r2SCAN+rVV10 predicts that Tl₂AgBSe₄ (P-1, triclinic) has a mean atomic volume of 25 Å3/atom.

r2SCAN+U gives Cs2NbVBr6 (P-3m1) a mean atomic volume of 33 Å3/atom.

r2SCAN+D4 predicts that gallium(III) fluoride (R-3, rhombohedral) has a net spin moment of 0.0 μB per atom.

r2SCAN+U predicts that K₃BiCo₂W₂O₁₂ (P4₂/nnm, tetragonal) has a net spin moment of 0.0 μB per atom.

GGA-PBE gives KBa₂CuO₃ (P4/mmm, tetragonal) an E_f of -1.9 eV per atom.

r²SCAN gives marcasite LiO2 (Pnnm) a maximum on-site magnetic moment of 0.27 μB, a saturation magnetisation μ_0M_s of 0.00 T and an energy by which FM order is favored over the best competing order of -19 meV per magnetic atom.

r²SCAN predicts that Ti₂MoIn (F-43m, cubic) has an E_f of 0.0 eV per atom.

r²SCAN predicts that YCoIr2B2 (Cmmm) (no spin) has a theoretical density of 12.36 g/cm3, an E_coh of 6.58 eV per atom and an electronic density of states at the Fermi level N(EF) of 0.262 per eV per atom.

r2SCAN+U predicts that LiNiCoO₄ (Imma, orthorhombic) has a mean atomic volume of 9 Å3/atom.

r2SCAN+rVV10 predicts that Y₃AgRh₂Te₄ (I-42d, tetragonal) has a bulk elastic modulus of 85 GPa.

HSEsol gives lutetium oxide bromide (P2₁3, cubic) a calculated electronic band gap of 6.2 eV.

G0W0 with the Bethe-Salpeter equation (from r2SCAN) predicts that La₂SeS₂ (P-3m1, trigonal) has a calculated binding energy of the exciton associated with the optical gap of 0.16 eV.

r2SCAN+rVV10 gives K₄CuO₄ (I4/m, tetragonal) (remark: the magnetic order is undecided) a maximum on-site magnetic moment of 0.23 μB, a saturation magnetisation μ_0M_s of 0.08 T and an energy by which FM order is favored over the best competing order of 0.0 meV per magnetic atom.

GGA-PBE gives Na2ZnH4 (Fddd) a mean atomic volume of 13 Å3/atom.

GGA-PBE predicts that HfTaRh₂ (I4/mmm, tetragonal) has an E_f of -0.6 eV per atom.

r²SCAN predicts that Pd4In (I4/m) has a net spin moment of 0.0 μB per atom.

GGA-PBE gives TaNbAs (Pnma) a mean atomic volume of 17 Å3/atom.

r²SCAN gives MgMn₄O₈ (Cm, monoclinic) a mean atomic volume of 10 Å3/atom.

r²SCAN predicts that Co₂ZrPb (Fm-3m, cubic) has a theoretical density of 10.80 g/cm3, a decomposition energy (negative if stable) of 104 meV atom⁻¹, an E_coh of 4.59 eV per atom and an electronic density of states at the Fermi level N(EF) of 0.20 per eV per atom.

PET-MAD corrected by r2SCAN predicts that niobium diantimonide (C2/m, monoclinic) has a volumetric enthalpy of fusion (based on cold-crystal density) of 2.46 kJ/cm³.

r2SCAN+U gives TiWBr6 (P42/m) a degree of spin polarisation of a current flowing in the best direction of 0.0 %, a largest altermagnetic splitting between spin-up and spin-down bands of 0.00 eV, a mean altermagnetic band splitting of 0.000 eV and an energy of the lowest non-altermagnetic order relative to the lowest altermagnetic order of -0.4 meV per magnetic atom.

HSE06+D3 gives CaBi₂SeS₃ (R3m, rhombohedral) an E_f of -1.0 eV per atom.

r²SCAN predicts that Li₃BaCd (Fmm2, orthorhombic) has a mean atomic volume of 28 Å3/atom.

r²SCAN predicts that Sr2BC2N2(CN) (P21/m) has a theoretical density of 2.97 g/cm3, a decomposition energy (negative if stable) of 464 meV atom⁻¹ and an E_coh of 5.62 eV per atom.

r²SCAN gives Pb2InNbO6 (P21/c) a net spin moment of 0.0 μB per atom.

r2SCAN+rVV10 predicts that vacancy-ordered double perovskite Rb2PdBr6 (Fm-3m) has a theoretical density of 4.57 g/cm3, a decomposition energy (negative if stable) of -81 meV atom⁻¹ and an E_coh of 2.80 eV per atom.

HSE predicts that zinc tin nitride (Pmc2₁, orthorhombic) has a calculated smallest direct gap of 1.30 eV.

r²SCAN gives CsCd₂AlTe₄ (P2, monoclinic) a net spin moment of 0.0 μB per atom.

GGA-PBE gives NdReB₂ (Pnma, orthorhombic) (remark: 4f moments left out) a net spin moment of 0.0 μB per atom.

r²SCAN gives YPaPt₂ (Amm2, orthorhombic) a net spin moment of 0.0 μB per atom.

r²SCAN predicts that Mg₃In (P6₃/mmc, hexagonal) has a net spin moment of 0.0 μB per atom.

GGA-PBE gives lithium ditungstate (Imm2, orthorhombic) a mean atomic volume of 35 Å3/atom. Experiment gives Li2W2O7 (P-1) a volume of 12.26 Å³/atom (diffraction).